Calculated properties

Formula, Space group, Case, measured, Method, Result
Ca3ZnO4, "Imm2, no. 44", -, -, DFT-PBE, hole effective mass (harmonic mean over directions) 1.004 m_e
TaNb5N6, P-6m2, -, -, SevenNet-0 (machine-learned potential), heat of formation -1.01 eV per atom
Al3SbAs2, "P3m1, no. 156", -1.5% biaxial strain parallel to (0001), -, PBEsol+D3, cell volume per atom 24.0 Å³ per atom
InGa2SbAs2, P3m1, -, -, SevenNet-l3i5 (machine-learned potential), cell volume per atom 27.6 Å³ per atom
SnGe2STe2, "Cm, no. 8", -, -, HSE06@PBE, calculated minimum direct energy gap 0.920 eV
NdFeGaAl3, "Pmma, no. 51", -, -, DFT-PBE, heat of formation -0.42 eV per atom
ScInN2, "P3m1, no. 156", fixed ScGaN2 cell, -, DFT-PBEsol, average nearest-neighbour interatomic distance 2.014 Å; mean In-site bond distance (CN = 4) 2.055 Å
HfGeTi2O8, "Pmm2, no. 25", -2% biaxial strain parallel to (001), -, r²SCAN+rVV10, E_strained − E_unstrained 11.31 meV/atom; average in-plane stress (tensile positive) -8.189 GPa
Al2O3, "R3m, no. 160", -, -, DFT-PBE, energy relative to the Pna21 phase 74.18 meV/atom
P-AuBr, -, -, -, PBE0@PBE, calculated minimum direct energy gap 3.156 eV
hP12-WB2, -, -, volume 8.91 Å³/atom (diffraction), DFT-PBE, cell volume per atom 9.2 Å³ per atom
ReMoO6, "Cmmm, no. 65", "+1.5% (100) biaxial strain, out-of-plane dimension fixed", -, PET-MAD-S 1.6 (machine-learned potential), E_strained − E_unstrained 9.223 meV/atom; average in-plane stress (tensile positive) 6.524 GPa